First-principles data

With DFT (LDA), we obtain for a neutral V_Ag center in Ga2Ag [P4/mmm, No. 123] (24-site supercell) a DOS within ~0.4 eV of EF of 0.377 states/eV per atom. Calculations on the (010) surface of Al3AsSb2 [Imm2] (6.3 Å film) with DFT (LDA) yield a valence band maximum below the vacuum level of 5.32 eV. With DFT-r2SCAN, we obtain for a sheet of SnSSe [P21/m] (2 layers) a valence band maximum below the vacuum level of 6.35 eV. Calculations on the h-BN-type magnesium oxide (10-10) surface (9.1 Å thick film) with HSE06@PBE yield a computed minimum direct energy gap of 4.635 eV. In the lab, bulk MgO (Fm-3m) shows a band gap of 7.8 eV.